First-principles data

DFT-r2SCAN run on Ca26BiS27 [I4/mmm, no. 139] (remark: the magnetic order is undecided) finished: largest atomic magnetic moment = 0.29 Bohr magnetons, μ_0M_s = 0.01 T
RPBE run on La2Rh2In [P4/mbm, no. 127], (201) surface plane finished: RPBE dissociative adsorption energy of CH4 (adjacent fragments) = 0.47 eV
DFT-PBEsol run on Ga4AsP3 (1.4 µm, 1e15 cm⁻³ doping) finished: mixing energy relative to the binary end members = 6.5 meV/atom
DFT-HSE06 run on Li4TeCl2 [Fddd, no. 70] finished: calculated E_g = 4.52 eV
DFT-r2SCAN run on CaLa2Cu3Si3 [P-6m2] finished: heat of formation = -0.59 eV/atom
DFT-r2SCAN run on orthorhombic lanthanum tantalate finished: calculated minimum direct band gap = 3.95 eV
VASP (PBE+U) run on Ag(100)|MnO|NiO at +2% strain finished: work function (WF) = 4.19 eV, E_order = 34.9 meV, separation work = 0.448 J m-2
r2SCAN+U run on YFeO3 [P63/mmc] finished: largest atomic magnetic moment = 3.87 Bohr magnetons, μ_0M_s = 0.00 T, energy of the lowest non-ferromagnetic order relative to the ferromagnetic state = -147 meV per magnetic atom; vs measured: YFeO3 (Pnma): saturation magnetisation 0.0105 T (orthoferrite, weak net moment)
r2SCAN+rVV10 run on Tl3NbSe4 [I-43m, no. 217] finished: volume per atom = 30.3 Å³ per atom
DFT-HSE06 run on LiGaSnO4 [P4122, no. 91] finished: calculated minimum direct band gap = 4.76 eV
r2SCAN+rVV10 run on Th2BiSb3 [P-4m2, no. 115], (001) surface plane finished: γ_surf = 0.82 J m-2
DFT-r2SCAN run on SmRu2 [Fd-3m, no. 227] finished: crystal density = 10.77 g/cm³, energy above the convex hull of competing phases = 24 meV/atom, DOS at E_F = 0.90 per eV per atom
DFT-r2SCAN run on Dy2MoSiO8 [I-4m2] finished: heat of formation = -3.16 eV/atom
DFT-r2SCAN run on PaIr3 [Pm-3m], (100) surface finished: γ_surf = 2.73 J m-2
r2SCAN+rVV10 run on Cd4In3Ga5S16 [P-4, no. 81] finished: volume per atom = 23.6 Å³ per atom
DFT-r2SCAN run on NdMnPO [P4/nmm] finished: crystal density = 5.84 g/cm³, energy above the convex hull of competing phases = -116 meV/atom
DFT-r2SCAN run on AcPdGe3 [I4mm, no. 107] finished: volume per atom = 21.2 Å³ per atom
r2SCAN+rVV10 run on CaPo (calcium polonide) [F-43m, no. 216] finished: net magnetization = 0.00 Bohr magnetons per atom
DFT-HSE06 run on BaGa2GeSe6 (BGGSe) [P1, no. 1] finished: calculated E_g = 2.79 eV; vs measured: BaGa2GeSe6 (R3): band gap 2.81 eV
DFT-r2SCAN run on hexagonal CoNiP finished: net magnetization = 0.00 Bohr magnetons per atom
DFT-r2SCAN run on LaBi2 [Cmcm, no. 63], no spin finished: volume per atom = 32.5 Å³ per atom
r2SCAN+rVV10 run on KPaO3 [Pm-3m], (100) surface finished: ionization potential (IP) = 4.37 eV
DFT-r2SCAN run on Na3VO4 (trisodium vanadate) [P21/c, no. 14] finished: volume per atom = 12.8 Å³ per atom
DFT-r2SCAN run on Zr2Pt2GaSb [P-4m2, no. 115] finished: calculated E_g = 0.82 eV
r2SCAN+rVV10 run on ThOSe (thorium oxyselenide) [P4/nmm, no. 129], (100) surface plane finished: ionisation potential (IP) with the slab's exchange-correlation functional = 4.39 eV, electron affinity (EA) from the exchange-correlation functional used for the slab = 3.22 eV
DFT-r2SCAN run on 2H-copper indium oxide finished: electronic part of the relative permittivity at the r²SCAN level = 4.98
DFT-r2SCAN run on Cs2Zn3S4 [P42/mcm, no. 132] finished: crystal density = 4.26 g/cm³, E_coh per atom = 3.09 eV/atom; vs measured: Cs2Zn3S4 (Cs2Mn3S4 type, Ibam): density 4.22 g/cm³ (directly measured density)
VASP (PBEsol) run on BAs with a BP content of 40% and beryllium doping of 10^19.7 cm⁻³, for a growth temperature of 900 °C and an anion share of 0.5 finished: log10 hole carrier concentration (cm-3) = 19.70, acceptor energy level = 0.0556 eV, log10 of the solid solubility limit in atoms/cm³ = 19.58, dopant chemical potential relative to saturation = 0.0561 eV
DFT-HSE06 run on BaNdAgS3 [Cmcm] (remark: 4f levels left out) finished: calculated minimum direct band gap = 2.71 eV
r2SCAN+rVV10 run on TlBO3 [R-3c, no. 167] finished: heat of formation = -1.75 eV/atom
DFT-r2SCAN run on LuSF [P4/nmm] finished: volume per atom = 15.3 Å³ per atom; vs measured: LuSF (R-3m): volume 18.72 Å³/atom (diffraction)
HSE06+D3 run on In2AlAsSe3 [Cm, no. 8] finished: net magnetization = 0.00 Bohr magnetons per atom